Simulation summary

| compound | space group | case | method | remark | result | experiment |
|---|---|---|---|---|---|---|
| InNbC2 | P63mc | -4.5% biaxial strain in the (0001) plane, other dimensions held | GLLB-SC | - | hole mass (harmonic mean over directions) 1.009 m_e | - |
| Sc2YN3 | I4/mmm | fixed Sc2InN3 cell | PBEsol | - | density of states within about 0.2 eV of the Fermi level 0.033 states/eV per atom | - |
| corderoite (Hg3S2Cl2) | I213 | at 4 GPa | PBE+D3(BJ) | - | volume 22.3 Å³/atom | Hg3S2Cl2 (I213) at ambient pressure: volume 25.52 Å³/atom (diffraction) |
| CdMg3Te4 | P-4m2 | - | PBEsol0 | - | theoretical smallest direct gap 3.368 eV | CdMg3Te4 (alloy, F-43m): band gap 2.8 eV (film) |
| VN | P63mc | at p = 9 GPa | PBE | - | density of states at the Fermi level 0.410 states/eV per atom; mean Fermi velocity 2.365 10⁵ m/s | - |
| α-Ta5Si3 | I4/mcm | +0.5% biaxial strain in the (001) plane | LDA | - | strain normal to the (001) plane -0.386 % | - |
| HfTiV2O8 | Pm | - | r²SCAN | - | theoretical band gap 0.47 eV | - |
| HfNbTi2O8 | Cmmm | - | WC | - | net moment 0.07 μB/atom | - |
| wurtzite BN | - | -0.75% (0001) biaxial strain | PBE | - | lattice constant a 2.534 Å; lattice constant c 4.226 Å; density 3.507 g/cm³; mean distance to the nearest neighbour 1.556 Å; shortest distance from B to its first shell of neighbours 1.556 Å; longest distance from B to its first shell of neighbours 1.582 Å | unstrained BN (w-BN, P63mc): a = 2.55, c = 4.213 Å (298 K, X-ray structural analysis); unstrained BN (wurtzite, P63mc): density 3.48 g/cm³ (300 K) |
| InAl2P3 | P3m1 | - | GFN1-xTB (tight binding) | - | volume 23.1 Å³/atom | - |
| Pb2HfTiO6 | I4/m | -2.25% (001) biaxial strain | PBE | - | strain normal to the (001) plane 1.951 % | - |
| LiVF3 | R-3 | - | r2SCANh | - | theoretical band gap 4.49 eV | - |
| Sr2PbSnF8 | P4mm | - | PBE+D3 | doubtful: it includes the strain energy of another functional's geometry | energy of formation -3.09 eV/atom | - |
| MgGeSi2N4 | I-4 | - | PBEsol | - | lattice constant a 4.831 Å; lattice constant c 7.806 Å; density 3.813 g/cm³; mean distance to the nearest neighbour 1.870 Å | - |
| α-GeTe | - | - | PET-MAD-S 1.6 (machine-learned potential) | - | volume 27.8 Å³/atom | GeTe (Fm-3m): volume 27.27 Å³/atom (diffraction) |
| YNbO4 | I-4m2 | -1% uniaxial strain along [110] | MACE-MPA-0 (machine-learned potential) | - | volume 15.3 Å³/atom | unstrained YNbO4 (C2/c): volume 12.22 Å³/atom (diffraction) |
| HfZr3O8 | P-4m2 | - | PBEsol | doubtful | hole mass (harmonic mean over directions) 1.504 m_e | - |
| SnPb2Ge3 | I-4m2 | - | MACE-MPA-0 (machine-learned potential) | - | energy of formation 0.18 eV/atom | - |
| Bi3SbTe6 | - | 2D slab, uniaxially strained by +2.4% along a shortest lattice vector | PBE | - | lattice constant a 4.494 Å; lattice constant b 7.569 Å; mean distance to the nearest neighbour 3.084 Å; height between the outermost atoms 7.479 Å; shortest distance from Te to its first shell of neighbours 2.968 Å; longest distance from Te to its first shell of neighbours 3.302 Å | - |
| SiSn | Pmma | -2.4% biaxial strain in the (100) plane | GFN1-xTB (tight binding) | - | volume 26.2 Å³/atom | - |
| Fe3Si | Pm-3m | - | LDA | - | density of states within about 0.2 eV of the Fermi level 1.386 states/eV per atom; mean Fermi velocity 1.717 10⁵ m/s; spin polarisation near the Fermi level -40.35 %; largest spin moment on one atom 1.717 μB | Fe3Si (Cu2MnAl type, Fm-3m): ordered moment 2.15 μB (for Fe, Fe II site) |
| Na2CdSe2O6 | R-3m | - | MACE-MPA-0 (machine-learned potential) | - | volume 15.5 Å³/atom | - |
| In2GaAs3 | Cm | - | PBE | - | volume 27.6 Å³/atom | - |
| Zr2FeB2 | P4/mbm | +1.2% shear, axes [001] and [100] | PBE | - | mean distance to the nearest neighbour 2.218 Å; shortest distance from Zr to its first shell of neighbours 2.487 Å; longest distance from Zr to its first shell of neighbours 2.517 Å | - |
| PdNi5 | P-6m2 | - | revPBE | doubtful: it includes the strain energy of another functional's geometry | energy of formation 0.07 eV/atom | - |
| CuAl4 | Ccce | - | TPSS | - | density of states within about 0.2 eV of the Fermi level 0.346 states/eV per atom | - |
| B2 TiNi | Pm-3m | - | LDA (VWN) | - | density of states within about 0.2 eV of the Fermi level 1.429 states/eV per atom; mean Fermi velocity 3.337 10⁵ m/s | - |
| Sn | Ia-3 | - | LDA | - | volume 30.2 Å³/atom | Sn (I41/amd): volume 27.06 Å³/atom (298 K, diffraction) |
| WNb2VO8 | Pm | - | PBEsol | - | net moment 0.14 μB/atom | - |
| BaSrZr2O6 | Amm2 | ε_[001] = +1%, uniaxial | PBEsol | - | volume 14.5 Å³/atom | - |
| Cu2SnBi | P-6m2 | - | RPBE | - | volume 21.5 Å³/atom | - |
| ZnCr2O4 | I41/amd | +0.75% (001) biaxial strain | PBEsol | - | strain normal to the (001) plane -0.971 % | - |